Calculated properties

## hexagonal PdPtMg4Ge2 (No. 187)
r2SCAN results
unit-cell parameter a: 4.379 Å
length of lattice vector c: 8.499 Å
ρ_calc: 6.399 g/cm3
mean nearest-neighbor separation: 2.679 Å

## Ta5In3 (Cmmm), on the lattice of Zr5In3
PBEsol results
near-Fermi-level density of states (DOS, window half-width ≈ 0.2 eV): 0.790 states/eV per atom

## cubic AlAgNiTi (No. 216)
PBEsol results
near-Fermi-level density of states (DOS, window half-width ≈ 0.2 eV): 0.543 states/eV per atom
average Fermi velocity: 2.196 10⁵ m/s

## C18H15NO2 (P21), at 1.5 GPa
HSE06+D3 results
maximum distance from O to its first-shell neighbors: 1.487 Å
volume change: -8.944 %

## HfMoWN3 (Imm2), at 2.5 GPa
HSEsol results
calculated band gap: 0.00 eV

## orthorhombic Np2KTe6 (No. 71), +2% biaxial strain parallel to (001)
HSE06 results
remark: doubtful: the k-points may have missed a band edge, or a crossing of bands
magnetic moment: 0.78 μB/atom

## tetragonal Al3Co4Si (No. 123), external pressure of 10 GPa
PET-OMat-S (machine-learned potential) results
cell volume per atom: 10.8 Å3/atom

## triclinic C18H12As4 (No. 2)
optB88-vdW results
remark: doubtful: the cells may differ in a second way, such as a distortion that only some of them made, so their differences needn't come from the stated change
harmonic average of the effective mass of holes over crystal directions: 0.769 m₀

## tetragonal Al5Pt2Co2Rh (No. 123)
LAK results
near-Fermi-level density of states (DOS, window half-width ≈ 0.2 eV): 0.374 states/eV per atom
spin polarization P close to the Fermi level: -3.71 %
largest atomic spin magnetic moment: 1.026 Bohr magnetons

## cubic PbSnV6 (No. 200)
r2SCAN results
calculated band gap: 0.00 eV

## KYO2 (P63/mmc), at 10 GPa
PBEsol results
bulk modulus B0: 131 GPa

## trigonal CuCa2BaSi2O8 (No. 164)
BLYP results
calculated band gap: 0.00 eV

## cubic CoV3 (No. 223), +1% biaxial strain parallel to (110)
PET-OMat-S (machine-learned potential) results
cell volume per atom: 12.7 Å3/atom

## monoclinic Sn2TaS2Se4 (No. 12), [010]–[100] shear strain: +1.5%
r²SCAN+D3(BJ) results
mean nearest-neighbor separation: 2.576 Å
smallest first-neighbour distance of sulfur: 2.556 Å
maximum distance from S to its first-shell neighbors: 2.610 Å

## monoclinic InMg (No. 12)
r2SCAN results
mean bond length between the In site and its 11 nearest neighbours: 3.195 Å

## rhombohedral Cu3Pt2Co2 (No. 160)
PBEsol results
magnetic moment: 0.50 μB/atom

## Fe2CoPd (I4/mmm)
EAM (force field) results
cell volume per atom: 12.5 Å3/atom

## Na4SrCS (P-6m2)
PBEsol results
enthalpy of formation: 0.10 eV/atom

## rhombohedral Ac2SeH4 (No. 166)
HSE06 results
second-order elastic constant C33: 120.4 GPa
second-order elastic constant C44: 30.03 GPa
polycrystalline Poisson's ratio ν (Hill average): 0.243
isotropic aggregate VP: 4.023 km s⁻¹
S-wave velocity of the polycrystalline material: 2.343 km s⁻¹
θD from the mean sound velocity: 299.9 K

## C4N5S3 (P-1)
LDA results
near-Fermi-level density of states (DOS, window half-width ≈ 0.4 eV): 0.170 states/eV per atom

## beta-nickel(II) pyrophosphate
r2SCAN results
ρ_calc: 4.226 g/cm3
mean nearest-neighbor separation: 1.617 Å
unit-cell parameter a: 6.406 Å
unit-cell parameter b: 8.222 Å
length of lattice vector c: 4.457 Å
angle β between the conventional lattice vectors a and c: 102.8 °
experiment: density = 4.1698 g/cm³ (β, single crystal, 853 K, X-ray density, high-temperature Weissenberg X-ray)

## trigonal AgNiBa6 (No. 163)
PET-OMat-S (machine-learned potential) results
second-order elastic constant C44: 5.65 GPa
polycrystalline Poisson's ratio ν (Hill average): 0.261
isotropic aggregate VP: 2.204 km s⁻¹
S-wave velocity of the polycrystalline material: 1.253 km s⁻¹
θD from the mean sound velocity: 111.5 K

## hexagonal dicobalt boride (No. 194), in the Pt2B lattice
SCAN results
magnetic moment: 0.90 μB/atom
experiment: unstrained Co2B (I4/mcm): saturation moment per atom = 0.5222 μB (single crystal, easy-axis spontaneous magnetization from Arrott-Belov plots)

## B7N4P3 (I-4m2), +1% uniaxial strain along [100]
HSE06 results
calculated band gap: 1.54 eV